Computed values

According to GGA-PBEsol, NiAuIn2 [P2/m] (-0.75% biaxial strain in the (100) plane) has a lattice constant a of 5.624 Å, a lattice constant b of 4.445 Å, a lattice constant c of 9.232 Å, a density of 10.47 g/cm³, a mean distance to the nearest neighbour of 2.648 Å and a shortest distance from In to its first shell of neighbours of 2.620 Å.

At the GGA-PBEsol level, BaFe2P2 [I4/mmm] shows a lattice constant a of 3.788 Å, a lattice constant c of 12.13 Å, a density of 5.931 g/cm³, a mean distance to the nearest neighbour of 2.412 Å, a shortest distance from Ba to its first shell of neighbours of 3.305 Å and a longest distance from Ba to its first shell of neighbours of 4.131 Å. When it is measured, a = 3.84, c = 12.442 Å (diffraction).

At the GGA-PBEsol level, Co₇Cu [C2/m, no. 12] (-1% uniaxial strain along [001]) shows a lattice constant a of 7.781 Å, a lattice constant b of 3.511 Å, a lattice constant c of 6.909 Å, a density of 9.342 g/cm³, a mean distance to the nearest neighbour of 2.431 Å and a shortest distance from Cu to its first shell of neighbours of 2.460 Å.

At the GGA-PBE level, AgAu₃Pd₄ [C2/m, no. 12] (+3% biaxial strain in the (100) plane) shows a lattice constant a of 12.10 Å, a lattice constant b of 2.940 Å, a lattice constant c of 9.728 Å, a density of 13.84 g/cm³, a mean distance to the nearest neighbour of 2.825 Å and a shortest distance from Pd to its first shell of neighbours of 2.816 Å.

According to GGA-PBEsol, CuAu-ordered Ga₀.₅Al₀.₅N (-2% uniaxial strain along [001]) has a lattice constant a of 3.165 Å, a lattice constant c of 4.336 Å, a density of 4.769 g/cm³, a mean distance to the nearest neighbour of 1.905 Å, a shortest distance from N to its first shell of neighbours of 1.892 Å and a longest distance from N to its first shell of neighbours of 1.945 Å.

At the PBE+U level, Au₃Ga₈Gd₃ [Immm, no. 71] shows a lattice constant a of 4.365 Å, a lattice constant b of 9.732 Å and a lattice constant c of 12.86 Å.

According to GGA-PBEsol, CaMgOS [R3m, no. 160] (at 5 GPa) has a lattice constant a of 3.456 Å, a lattice constant c of 17.05 Å, a density of 3.176 g/cm³, a mean distance to the nearest neighbour of 2.367 Å, a shortest distance from Mg to its first shell of neighbours of 2.327 Å and a longest distance from Mg to its first shell of neighbours of 2.457 Å.

At the GGA-PBE level, Mo₄Te₃ [R3̄m, no. 166] (-0.8% biaxial strain in the (0001) plane) shows a lattice constant a of 3.281 Å, a lattice constant c of 44.67 Å, a density of 9.172 g/cm³, a mean distance to the nearest neighbour of 2.670 Å, a shortest distance from Te to its first shell of neighbours of 2.721 Å and a longest distance from Te to its first shell of neighbours of 3.281 Å.

At the GGA-PBEsol level, baddeleyite-type TiO2 [P21/c] (at 8 GPa) shows a lattice constant a of 4.703 Å, a lattice constant b of 4.839 Å, a lattice constant c of 4.906 Å, a density of 4.819 g/cm³, a mean distance to the nearest neighbour of 1.906 Å and a shortest distance from Ti to its first shell of neighbours of 1.866 Å. Experimentally, TiO2 (akaogiite, P21/c) at ambient pressure has a density of 4.72 g/cm³.

According to GGA-PBEsol, Ba₂O₆ScTa [Pmm2, no. 25] (-1% biaxial strain in the (010) plane) has a lattice constant a of 4.043 Å, a lattice constant b of 8.326 Å, a lattice constant c of 4.050 Å, a density of 7.267 g/cm³, a mean distance to the nearest neighbour of 2.153 Å and a shortest distance from O to its first shell of neighbours of 1.956 Å.

At the GGA-PBE level, ferroelectric LiTaO3 [R3c] (+0.75% uniaxial strain along [11-20]) shows a lattice constant a of 5.197 Å, a lattice constant c of 13.90 Å, a density of 7.199 g/cm³, a mean distance to the nearest neighbour of 1.953 Å, a shortest distance from Ta to its first shell of neighbours of 1.921 Å and a longest distance from Ta to its first shell of neighbours of 2.098 Å. In experiments on unstrained LiTaO3 (R3c), a = 5.143 Å (298 K) and the density is 7.43 g/cm³.

According to GGA-PBEsol, Li₇NbO₆ [R3, no. 146] has a lattice constant a of 5.521 Å, a lattice constant c of 14.54 Å, a density of 3.084 g/cm³ and a mean distance to the nearest neighbour of 1.919 Å.

According to PBE+D3(BJ), Hf₂S₅SeZr [P3m1, no. 156] has a lattice constant a of 3.632 Å, a lattice constant c of 17.39 Å, a density of 5.746 g/cm³ and a mean distance to the nearest neighbour of 2.560 Å.

At the GGA-PBE level, CoFeGeV [F4̄3m, no. 216] shows a lattice constant a of 5.744 Å, a density of 8.352 g/cm³ and a mean distance to the nearest neighbour of 2.487 Å.

According to rVV10, ordered W₀.₅Mo₀.₅O₃ [Pm, no. 6] (+1.2% uniaxial strain along [010]) has a lattice constant a of 3.863 Å, a lattice constant b of 3.791 Å, a lattice constant c of 7.234 Å, a density of 6.063 g/cm³, a mean distance to the nearest neighbour of 1.795 Å and a shortest distance from Mo to its first shell of neighbours of 1.685 Å.

According to GGA-PBE, C₁₂LiMg [P6/mmm, no. 191] has a lattice constant a of 4.352 Å, a lattice constant c of 7.492 Å, a density of 2.369 g/cm³ and a mean distance to the nearest neighbour of 1.574 Å.